{"formula": "CuTi", "sg": "Pnma, #62", "lab value": "CuTi (P4/mmm): volume = 14.08 Å³/atom (diffraction)", "xc": "DFT (PBEsol)", "V/N [Å3/atom]": 13.9}
{"formula": "AlGaN2", "sg": "P4/mmm, #123", "case": "under an applied pressure of 5 GPa", "xc": "PET-OMat-S (machine-learned potential)", "V/N [Å3/atom]": 8.9}
{"formula": "Cd2HgSe3", "sg": "I-4m2", "xc": "DFT (PBEsol)", "remark": "without LO-TO splitting", "highest-frequency Γ mode without LO–TO splitting [1/cm]": 183}
{"formula": "W2TaMo", "sg": "P4mm, #99", "xc": "r2SCAN meta-GGA", "remark": "without LO-TO splitting", "highest-frequency Γ mode without LO–TO splitting [1/cm]": 252}
{"formula": "half-Heusler LiCdN", "sg": "F-43m", "xc": "PET-OMAD-S (machine-learned potential)", "longitudinal wave speed c_L in a polycrystal [km s⁻¹]": 4.741, "transverse elastic wave velocity in the polycrystal [km s⁻¹]": 2.261, "Debye temperature from elastic constants [K]": 326.6}
{"formula": "WSiC2", "sg": "P6_3mc, #186", "xc": "MS2", "remark": "doubtful: it includes the strain energy of another functional's geometry", "heat of formation [eV atom⁻¹]": 0.41}
{"formula": "Nb", "sg": "Im-3m", "case": "at 6 GPa", "lab value": "Nb (Im-3m) at ambient pressure: volume = 17.98 Å³/atom (diffraction)", "xc": "EAM (force field)", "V/N [Å3/atom]": 17.5}
{"formula": "LaAg", "sg": "Pm-3m", "xc": "DFT (PBEsol)", "remark": "without LO-TO splitting", "highest-frequency Γ mode without LO–TO splitting [1/cm]": 104}